Simulation summary

Sc6As2PSe3 (space group C2/m); HSE03; cell volume per atom 20 Å^3/atom
Zr3Cu2NiGa3 (space group P-62m); PET-OMat-S (machine-learned potential); cell volume per atom 16 Å^3/atom
ordered Hg0.4Zn0.6S (space group R3m, rhombohedral), uniaxial [11-20] strain of +2%; PBE0; cell volume per atom 22 Å^3/atom
SrAgSi3 (space group Fmm2); SG4; cell volume per atom 19 Å^3/atom
B4P2AsSb (space group R3m), at 6 GPa; PET-MAD-S 1.6 (machine-learned potential); cell volume per atom 13 Å^3/atom
Ti2NbGeSi5 (space group C2, monoclinic); r2SCAN; cell volume per atom 14 Å^3/atom
Ga3AlN2P2 (space group P3m1), -0.75% uniaxial strain along [11-20]; r2SCAN; cell volume per atom 15 Å^3/atom
orthorhombic cesium lead bromide (space group Pnma, orthorhombic); PET-OMat-S (machine-learned potential); cell volume per atom 41 Å^3/atom [observed: volume = 39.83 Å³/atom (diffraction)]
Ti3Nb3C4N2 (space group P4mm, tetragonal); SG4; cell volume per atom 10 Å^3/atom
ordered CuAlSe0.5S0.5Te (space group C2, monoclinic), uniaxial [010] strain of +1.5%; r2SCAN; cell volume per atom 24 Å^3/atom
MoNb2Ru3 (space group P4/mmm, tetragonal); HSE06; cell volume per atom 15 Å^3/atom
MgCu2Sn (space group Fm-3m, cubic); mBEEF; cell volume per atom 16 Å^3/atom
ordered HgSi0.25Ge0.75Te (space group P3m1, trigonal), biaxial ε∥ = -2.25%, (0001) plane; HSE06; cell volume per atom 29 Å^3/atom
AgCuZnSiSe4 (space group I-4, tetragonal), biaxial ε∥ = -0.5%, (100) plane; r2SCAN; cell volume per atom 23 Å^3/atom
YAsO2S (space group P3m1); r2SCAN; cell volume per atom 16 Å^3/atom
ordered AuBr0.5I0.5 (space group P42cm, tetragonal); PBEsol+D3(BJ); cell volume per atom 27 Å^3/atom
AuInTe2 (space group P1, triclinic); HSE06+D3(BJ); cell volume per atom 28 Å^3/atom
V2MoPd (space group P4/mmm); vdW-DF2; cell volume per atom 16 Å^3/atom
Ru2PtNi (space group Cmmm, orthorhombic), biaxial ε∥ = +1.6%, (100) plane; PBEsol; cell volume per atom 13 Å^3/atom
BaPb2Te3 (space group P-3m1, trigonal); rVV10+SOC; cell volume per atom 39 Å^3/atom
Sr3SSe2 (space group P-3m1, trigonal); vdW-DF3-opt2; cell volume per atom 29 Å^3/atom
Pb2GeS2Se (space group I4/mmm, tetragonal); r2SCAN; cell volume per atom 25 Å^3/atom
Cs4ZnSb2 (space group R-3m, rhombohedral); r2SCAN; cell volume per atom 53 Å^3/atom
SnSiGe2 (space group R3m), -3% biaxial strain in the (0001) plane; GFN1-xTB (tight binding); cell volume per atom 24 Å^3/atom
Ni3Pb (space group Pm-3m); HSE06; cell volume per atom 13 Å^3/atom
ordered InP0.375As0.5Sb0.125 (space group Pm, monoclinic); HSE06; cell volume per atom 28 Å^3/atom
ZnAl2SnN4 (space group I-42m); r2SCAN+SOC; cell volume per atom 12 Å^3/atom
ordered Mg0.5Cd0.5S0.25Te0.75 (space group Cm, monoclinic), P = 1 GPa; TM; cell volume per atom 30 Å^3/atom
Pt4Au (space group R-3m, rhombohedral); PET-OMAD-S (machine-learned potential); cell volume per atom 15 Å^3/atom
Cr3MnSn2 (space group P4mm); MACE-MPA-0 (machine-learned potential); cell volume per atom 15 Å^3/atom
YIn2AlN4 (space group I-4, tetragonal); r2SCAN; cell volume per atom 15 Å^3/atom
In4N3P (space group Cm, monoclinic); PET-MAD-S 1.6+D3(BJ) (machine-learned potential); cell volume per atom 18 Å^3/atom